* Mg2Ag3In3 (#187): LDA compression modulus 78 GPa
* Pb4Al2TaNbO12 (#139), constrained to the Ba4Al2TaNbO12 lattice: r²SCAN+rVV10 compression modulus 156 GPa
* TiMoN2 (C2/m): PET-MAD-S 1.6 (machine-learned potential) compression modulus 266 GPa
* ZrV3Si2Ge2 (#6): SevenNet-l3i5 (machine-learned potential) compression modulus 158 GPa
* In4GaAlN6 (#156): PET-OMAD-S (machine-learned potential) compression modulus 145 GPa
* BaSrHfRuO6 (F-43m): MACE-MPA-0 (machine-learned potential) compression modulus 167 GPa
* NbZr2TiSi8 (#38): PET-OMAD-S (machine-learned potential) compression modulus 136 GPa
* LaSc2N3 (P-3m1): r2SCAN compression modulus 170 GPa
* Zn2C (#58): PET-MAD-S 1.6 (machine-learned potential) compression modulus 132 GPa
* Cu: rev-vdW-DF2 (remark: doubtful) compression modulus 161 GPa [experiment: bulk modulus 138 GPa (fcc)]
* RuIr4Co3 (#3): PET-OMat-S (machine-learned potential) compression modulus 224 GPa
* B2 NiAl (#221): PBEsol compression modulus 173 GPa [experiment: bulk modulus 158 GPa]